* orthorhombic ordered In0.5Ga0.5P0.5Sb0.5 (space group Pmm2): DFT (PBEsol) atomic volume 27 Å3/atom
* orthorhombic ordered Mg0.5Zn0.5O (space group Pmc21): DFT (r2SCAN) atomic volume 12 Å3/atom
* monoclinic ordered Ta0.5Nb0.5As0.25P0.75 (space group C2), -2% uniaxial strain along [100]: PET-OMat-S (machine-learned potential) atomic volume 16 Å3/atom
* orthorhombic ordered GeZr0.5Ti0.5O3 (space group Pmm2): SevenNet-0 (machine-learned potential) atomic volume 14 Å3/atom
* Rh4SbAs (space group R-3m): PET-OMat-S (machine-learned potential) atomic volume 17 Å3/atom
* Zr3Al3C5 (space group P63/mmc), +1% uniaxial strain along [0001]: DFT (r2SCAN) atomic volume 12 Å3/atom
* monoclinic InSc5N6 (space group C2/m), -0.5% biaxial strain in the (100) plane: DFT (PBEsol) atomic volume 11 Å3/atom
* wurtzite boron phosphide: DFT (PBEsol) atomic volume 12 Å3/atom; vs experiment: BP (F-43m): volume = 11.77 Å³/atom (diffraction)
* tetragonal FeMgTe2 (space group P-4m2): DFT (PBEsol) (remark: not the ground state) atomic volume 30 Å3/atom
* monoclinic AlMo2WN4 (space group Cm), +2.25% biaxial strain in the (001) plane: DFT (PBE) atomic volume 13 Å3/atom
* monoclinic HgCd5Te6 (space group C2/m), at 1 GPa: DFT (PBE) atomic volume 29 Å3/atom
* rhombohedral ordered ScIn0.5Ga0.5O3 (space group R3), -1.5% biaxial strain in the (10-10) plane: DFT (PBE) atomic volume 12 Å3/atom
* orthorhombic Ga2MoSc (space group Pmm2), +2% biaxial strain in the (001) plane: SCAN atomic volume 17 Å3/atom
* trigonal Al2Ga4P3As3 (space group P3m1), -1% uniaxial strain along [11-20]: PET-OMat-S+D3(BJ) (machine-learned potential) atomic volume 21 Å3/atom
* orthorhombic InGa2P2As (space group Imm2), -0.8% uniaxial strain along [100]: DFT (PBEsol) atomic volume 22 Å3/atom
* hexagonal Sc2Ca2CAs2 (space group P-6m2), +2.4% uniaxial strain along [0001]: DFT (r2SCAN) atomic volume 24 Å3/atom
* orthorhombic osmium diantimonide (OsSb2) (space group Pnnm): DFT-LDA atomic volume 21 Å3/atom; vs experiment: volume = 20.95 Å³/atom (diffraction)
* hexagonal diamond Si (space group P63/mmc): modified Tersoff (force field) atomic volume 20 Å3/atom; vs experiment: Si (Fd-3m): volume = 20.02 Å³/atom (300 K, diffraction)
* orthorhombic GeSc2SeTe3 (space group Imm2): DFT (PBEsol) atomic volume 27 Å3/atom
* Ba2ScBiO6 (space group P4/mmm): MACE-MPA-0 (machine-learned potential) atomic volume 16 Å3/atom
* tetragonal SnCuO2 (space group P4mm): DFT-LDA atomic volume 15 Å3/atom
* rhombohedral AlPtMo3Nb3 (space group R3), +2% uniaxial strain along [0001]: PET-OMAD-S (machine-learned potential) atomic volume 16 Å3/atom
* orthorhombic Ru4LaGdSi4 (space group Cmmm), +1% biaxial strain in the (010) plane: MACE-MPA-0 (machine-learned potential) atomic volume 18 Å3/atom
* monoclinic Nb2HfN3 (space group P2/m), at 15 GPa: DFT (PBE) atomic volume 11 Å3/atom